DFT results

At the PBEsol, at 300 K with vibrations level, rock-salt TbAs shows a V(300 K) from PBEsol including phonons of 24.14 Å^3/atom. Experimentally, it has a volume of 24.69 Å³/atom (diffraction).
At the hybrid DFT (HSE06) level, NaBaPO4 (space group P3m1) shows a calculated band-gap energy of 6.5 eV.
According to r2SCAN+rVV10, K2S5 (space group P2_12_12_1) has a mean atomic volume of 25 Å^3/atom. In experiments on K2S5 (P212121), the volume is 26.66 Å³/atom (diffraction).
According to DFT (PBE), TlSb (space group Fm-3m) has a mean atomic volume of 31 Å^3/atom. As measured, TlSb (Pm-3m) has a volume of 28.76 Å³/atom (diffraction).
At the DFT (r2SCAN) level, Nb6AlSn (space group Pm-3) shows a density of 8.10 g/cm3, an atomization energy per atom of 5.90 eV atom⁻¹ and a D(EF) of 1.299 per eV per atom.
According to DFT (PBEsol), ThSbAs (space group I4/mmm) has an electron-phonon resistivity at 300 K along the direction of highest conductivity of 12.08 micro-ohm cm, a resistivity anisotropy ρ_max/ρ_min of 1.39, a phonon-limited electrical resistivity at 77 K from the Ziman formula of 2.38 micro-ohm cm, a phonon-limited (1/ρ)(dρ/dT) at T = 300 K of 0.35 % per K, a Drude relaxation time at 300 K of 15.4 fs and a DFT-PBEsol intraband plasma frequency of 4.88 eV.
According to r2SCAN+rVV10, averaged at 300 K, Cs2ZrO3 (space group Cmcm) has an average effective mass of holes of 3.74 m₀.
At the DFT (r2SCAN) level, Na2Sb4O7 (space group C2/c) shows a hole effective mass in the heaviest direction of 2.68 m₀, an energy separation to the next band at the valence band maximum of 0.22 eV, a minimum CB to CB+1 separation ΔE_min around the CBM of 0.00 eV, a minimum splitting between the top two valence bands near the VBM of 0.02 eV, an energy of the lowest opposite-spin conduction state above the conduction band minimum of 0.00 eV and an absolute VBM offset between spin channels of 0.00 eV.